Q: What does PBEsol0 give for HfTe2 (space group P63/mmc)?
A: The theoretical bandgap is 0.00 eV.

Q: What does DFT (PBE) give for rhombohedral BiFeO₃ (at 10 GPa)?
A: The cell length a is 5.523 Å, the cell length c is 13.33 Å, the density ρ is 8.848 g/cm3, the mean distance to the closest neighbouring atom is 2.013 Å, the smallest first-neighbour distance of oxygen is 1.931 Å and the longest O–neighbour distance in the first coordination sphere is 2.396 Å.
Experimentally, BiFeO3 (R3c) at ambient pressure has a density of 8.39 g/cm³ (polycrystal, X-ray). Experimentally, BiFeO3 (rhombohedrally distorted perovskite, R3c) at ambient pressure has a = 5.571, c = 13.858 Å (single crystal, hexagonal setting, single-crystal diffraction).

Q: What does DFT (r2SCAN) give for NaBiTi₂O₆ (space group P4mm) (remark: doubtful: it relaxed to a cell whose proportions differ from the given one's by over 8%)?
A: The formation energy from the elements is -2.67 eV per atom.

Q: What does GFN1-xTB (tight binding) give for CoNi2Si6 (space group P-3m1) (+1% biaxial strain in the (0001) plane)?
A: The cell volume per atom is 14.6 Å^3/atom.

Task: estimate the DFT (PBE) result for HfNb (space group Cmmm).
Answer: theoretical bandgap 0.00 eV
Experimentally, HfNb (phase not stated) has a band gap of 0 eV (a metal, no gap).

Q: What does HSE06@PBE give for a two-dimensional crystal of As₂Se₃?
A: The CBM depth below vacuum is 4.31 eV.

Task: estimate the PBE+D3(BJ) result for SnSSe (space group P3m1) (on the lattice of ZrSSe).
Answer: single-crystal elastic constant C33 42.30 GPa and single-crystal elastic constant C44 12.38 GPa

Task: estimate the HSEsol result for wurtzite ZnO (space group P6₃mc) (+2.4% strain along [0001], no Poisson relaxation).
Answer: theoretical lowest direct band-gap energy E_dir 2.214 eV
Experimentally, unstrained ZnO (P63mc) has a band gap of 3.2 eV (bulk).

Task: estimate the GFN1-xTB (tight binding) result for cubic Si₃N₄ ((001)-plane biaxial strain: +1%).
Answer: E(ε) − E(0) 2.843 meV atom⁻¹ and mean biaxial stress (tension positive) 4.955 GPa

Q: What does DFT (PBEsol) give for ScTiN₂ (space group P4/mmm)?
A: The cell volume per atom is 10.1 Å^3/atom.

Q: What does DFT (PBEsol) give for CoPtCu (space group P3m1) (remark: doubtful: it includes the strain energy of another functional's geometry)?
A: The formation energy from the elements is 0.06 eV per atom.

Task: estimate the DFT (PBEsol) result for GaAlN₂ (space group C2).
Answer: cell volume per atom 10.5 Å^3/atom